First-principles data

With PBE+D3(BJ), we obtain for As₄P₃Br₃ (Cm) a lattice constant a of 13.08 Å, a length of lattice vector b of 3.617 Å, a unit-cell edge length c of 10.59 Å, a ρ of 4.208 g/cm^3, a mean nearest-neighbour (NN) spacing of 2.506 Å and a β (conventional cell) of 94.94 deg.
Calculations on the (11-20) surface of GdY2N3 (P-3m1) (6.9 Å film) with PBEsol yield a total magnetic moment per atom of 1.17 Bohr magnetons per atom.
Calculations on NiCuAl (I4mm) with MACE-MPA-0 (machine-learned potential) yield an elastic stiffness constant C44 of 101.8 GPa and a polycrystalline Poisson's ratio ν (Hill average) of 0.381.
Calculations on Ga substituting for Si in MnP-type NiSi (Pnma) (1 in 16) with PBE yield a ΔE_sub of 0.24 eV.
With B3LYP, we obtain for ScInAl2N4 (P3m1) a theoretical bandgap of 3.17 eV.
Calculations on the (100) surface of Al3PAs2 (I-4m2) (8.0 Å film) with PBEsol+D3(BJ) (remark: doubtful: it includes the strain energy of another functional's geometry) yield a surface energy σ of 1.15 J/m^2.
With PBE, we obtain for a (001) slab of tetragonal tungsten disilicide (I4/mmm) (3.9 Å thick film) a density of electronic states g(E) within roughly 0.2 eV on either side of the Fermi level of 1.097 states/eV per atom.
With HSE06@PBE, we obtain for a (110) slab of 3C-silicon carbide (H-terminated 7.7 Å slab) a theoretical min. direct gap of 3.159 eV. In experiments on bulk SiC (3C, F-43m), the smallest direct gap is 6.0 eV (298 K).
Calculations on a substitutional sulfur impurity at the selenium site (S_Se) in 1T-titanium diselenide (P-3m1) (1 of 18 replaced) with LDA yield a density of electronic states g(E) within roughly 0.4 eV on either side of the Fermi level of 0.361 states/eV per atom.
Calculations on a (110) slab of B1 magnesia (18.0 Å thick film) with HSEsol yield a theoretical bandgap of 3.52 eV. Measurements on bulk MgO (Fm-3m) find a band gap of 7.77 eV.
Calculations on a (10-10) slab of Mo₃CP₂ (R32) (6.2 Å thick film) with r²SCAN (remark: doubtful: it includes the strain energy of another functional's geometry) yield a surface energy σ of 2.33 J/m^2.
Calculations on an isolated sheet of PdNb₂O₃S₃ (Cm) (2 layers thick) with LDA yield a density of electronic states g(E) within roughly 0.2 eV on either side of the Fermi level of 0.130 states/eV per atom.
Calculations on AlIn3O6 (R3) with PBE yield a Hill-averaged shear modulus G_H of 72.31 GPa, a modulus of elasticity (Hill average) of 189.0 GPa, a highest Gamma-point phonon wavenumber of the calculated cell of 607.0 cm⁻¹, an E_mix (ref. In₂O₃ and Al₂O₃, both R-3c) of 44.32 meV per atom, a polycrystalline Poisson's ratio ν (Hill average) of 0.307 and a polycrystalline longitudinal sound velocity of 6.328 km/s.
Calculations on a (001) slab of fcc tin (9.5 Å thick film) with PBEsol yield a surface energy σ of 0.43 J/m^2. Experiment gives Sn (I41/amd) a mean surface energy of 0.68 J/m² (polycrystal).
With PBEsol+D3, we obtain for a neutral S vacancy (site 2 of 3) in Al4SeS3 (P3m1) (32-atom cell) a theoretical largest gap near E_F of 0.828 eV and a theoretical occupied-unoccupied gap of 0.828 eV.
Calculations on a (100) slab of Hf₃ZrTi₂N₆ (C2/m) (14.1 Å thick film) with PBEsol yield a vacuum work function of 3.15 eV.
Calculations on a (110) slab of Co₂FeSi (Fm-3m) (3.9 Å thick film) with r²SCAN yield a total magnetic moment per atom of 1.47 Bohr magnetons per atom.
Calculations on TaNbPN (P1) with PET-MAD-S 1.6 (machine-learned potential) yield a K_0 of 222 GPa.
Calculations on bcc barium metal with PBE yield an average volume per atom of 63.3 Å^3/atom. As measured, it has a volume of 62.50 Å³/atom (5 K, diffraction).
With PBEsol, we obtain for a (110) slab of Ru₂CoNi (Pmmm) (6.3 Å thick film) (remark: doubtful) a total magnetic moment per atom of 0.27 Bohr magnetons per atom.
With PBEsol, we obtain for CdCoO₂ (R-3m) an average volume per atom of 10.9 Å^3/atom.
Calculations on the (110) surface of zinc-blende InAs (F-43m) (8.8 Å film) with PBE yield an electron affinity χ of 4.13 eV. In the lab, it shows an electron affinity of 4.9 eV (single crystal, (110) face, photoelectric threshold minus gap).
Calculations on a (11-20)-oriented film of manganese antimonide (around 8 Å in thickness) with PBE yield a density of electronic states g(E) within roughly 0.2 eV on either side of the Fermi level of 0.646 states/eV per atom, a degree of spin polarisation around E_F of -8.52 % and a maximum local spin moment of 3.378 Bohr magnetons.
Calculations on the (11-20) surface of wurtzite SnC (P63mc) (7.1 Å film, hydrogen-capped) with PBE0@PBE yield an ionization energy of 5.61 eV.
With r2SCAN+rVV10, we obtain for a substitutional gold impurity at the ruthenium site (Au_Ru) in RuAl₂ (I4/mmm) (1 of 9 replaced) (remark: doubtful: the moment doesn't fit the electron count, so bands are partly filled on this k-mesh) a theoretical occupied-unoccupied gap of 0.000 eV.
With SCAN, we obtain for a (10-10) slab of wurtzite zinc(II) sulfide (P6₃mc) (13.1 Å thick film) an ionization energy of 6.24 eV. When ZnS (phase not stated) is measured, the ionisation energy is 7.5 eV (photothreshold).
With PBE+D3(BJ), we obtain for an isolated sheet of MnSnH₃ (Cmcm) (2 layers thick) (remark: doubtful) a vacuum work function of 4.39 eV.
Calculations on a neutral molybdenum antisite on the tellurium site (Mo_Te) (next to 3 Re) in MoRe₃S₄Te₄ (R3m) (48-site supercell) with PBEsol yield a density of electronic states g(E) within roughly 0.4 eV on either side of the Fermi level of 0.283 states/eV per atom.
With PBE, we obtain for NbMo₅ (P2/m) a lattice constant a of 2.754 Å, a length of lattice vector b of 4.495 Å, a unit-cell edge length c of 7.814 Å, a ρ of 9.829 g/cm^3, a mean nearest-neighbour (NN) spacing of 2.725 Å and a β (conventional cell) of 90.01 deg.
With r²SCAN, we obtain for a sheet of V2Cl2FBr3 (remark: doubtful) a maximum local spin moment of 1.562 Bohr magnetons.
Calculations on PtNiGeSi (Pmn2₁) with PBEsol yield a ΔH_f of -0.53 eV/atom.
With PBEsol, we obtain for a substitutional lead impurity at the silver site (Pb_Ag) (site 1 of 2) in Ag₃Sb (Pmmn) (doped with 4.17% lead) a lattice constant a of 4.850 Å, a length of lattice vector b of 6.024 Å, a unit-cell edge length c of 5.239 Å, a ⟨d⟩ from the doped site to its 12 NNs of 3.121 Å and a relative change in volume per atom of 2.734 %.